Calculated properties

1. CsCl-type ScPd: HSE06+D3 volume 17 Å³ per atom [expt.: volume 17.69 Å³/atom (diffraction)]
2. NdB6 (Pm-3m): BEEF-vdW volume 10 Å³ per atom [expt.: volume 10.05 Å³/atom (diffraction)]
3. CaTa2O6 (Pnma): HSEsol volume 12 Å³ per atom [expt.: volume 12.41 Å³/atom (diffraction)]
4. KB6 (Pm-3m): optB86b-vdW volume 11 Å³ per atom
5. defect chalcopyrite CdGa2S4: optB86b-vdW volume 23 Å³ per atom [expt.: volume 22.37 Å³/atom (diffraction)]
6. VAu2 (Cmcm): HSE06 volume 17 Å³ per atom [expt.: volume 15.93 Å³/atom (diffraction)]
7. vulcanite CuTe (Pmmn): AM05 volume 24 Å³ per atom [expt.: volume 21.37 Å³/atom (diffraction)]
8. YAu3 (Pmmn): r2SCAN+D4 volume 20 Å³ per atom
9. pyrite-type OsSe2: BLYP volume 19 Å³ per atom [expt.: volume 17.52 Å³/atom (diffraction)]
10. ZnSc2S4 (Fd-3m): revTPSS volume 21 Å³ per atom
11. hcp Mg (P63/mmc): r2SCAN+rVV10 volume 22 Å³ per atom [expt.: volume 23.24 Å³/atom (diffraction)]
12. Pb7O4(BO3)Br3 (C2/c): rev-vdW-DF2 volume 22 Å³ per atom [expt.: volume 21.17 Å³/atom (293 K, diffraction)]